Al2Pt (I4/mmm) / GGA-PBEsol / compression modulus 158 GPa
cubic NbC / GGA-PBEsol / compression modulus 322 GPa; vs experiment: bulk modulus = 300 GPa (room-temperature experiment of Brown et al. 1966)
hcp Zn (P63/mmc, hexagonal) / r²SCAN / compression modulus 81 GPa; vs experiment: bulk modulus = 70 GPa (polycrystal, 293 K)
ordered In0.5Ga0.25Al0.25As (P-42m, tetragonal) / GGA-PBEsol / compression modulus 63 GPa
LiAsO3 (R-3c) / SevenNet-l3i5+D3(BJ) (machine-learned potential) / compression modulus 44 GPa
NaAg3Cl4 (Pm-3m, cubic) / GGA-PBEsol / compression modulus 49 GPa
CaAuAs (F-43m) / GGA-PBEsol / compression modulus 70 GPa
ScPd (Pm-3m, cubic) / GGA-PBEsol / compression modulus 124 GPa
SnAl2C2 (P-3m1) / SevenNet-l3i5 (machine-learned potential) / compression modulus 98 GPa
TiTaIr2 (P4/mmm, tetragonal) / GGA-PBEsol / compression modulus 276 GPa
SrMg2Sb2 (P-3m1, trigonal) / PET-OMAD-S (machine-learned potential) / compression modulus 38 GPa
NaCl-type CaTe / GGA-PBEsol / compression modulus 41 GPa; vs experiment: bulk modulus = 41.8 GPa (high-pressure X-ray diffraction)
Be3HgTe4 (P-43m, cubic) / GGA-PBEsol / compression modulus 55 GPa
AlCu2 (I4/mmm, tetragonal) / GGA-PBEsol / compression modulus 145 GPa
wurtzite ZnS (P63mc, hexagonal) / WC / compression modulus 93 GPa; vs experiment: bulk modulus = 76.4 GPa (single crystal)
LiNi2Sn (Fm-3m, cubic) / r²SCAN / compression modulus 124 GPa
TaRuNiAl (P4mm, tetragonal) / MACE-MPA-0 (machine-learned potential) (remark: doubtful: it relaxed to a cell whose proportions differ from the given one's by over 8%) / compression modulus 205 GPa
rock-salt CaS (Fm-3m) / DFT-LDA / compression modulus 68 GPa; vs experiment: bulk modulus = 56.7 GPa (oldhamite, XRD under pressure)
ordered Sn0.375Ge0.625 (P-43m, cubic) / GGA-PBEsol / compression modulus 55 GPa
MoZr3N4 (P-6m2, hexagonal) / r²SCAN / compression modulus 273 GPa
ordered Ta0.5Nb0.5C (R-3m, rhombohedral) / GGA-PBEsol / compression modulus 332 GPa
alpha-Hf / GGA-PBEsol / compression modulus 115 GPa; vs experiment: bulk modulus = 109 GPa (hcp)
MoVC (P3m1, trigonal), in the TaVC lattice / PET-OMat-S (machine-learned potential) / compression modulus 172 GPa
Sc3BPb (Pm-3m) / GGA-PBEsol / compression modulus 85 GPa